Computed values

## monazite TbPO4
r2SCAN results
volume: 11.4 Å³/atom
observed: TbPO4 (I41/amd): volume = 12.13 Å³/atom (diffraction)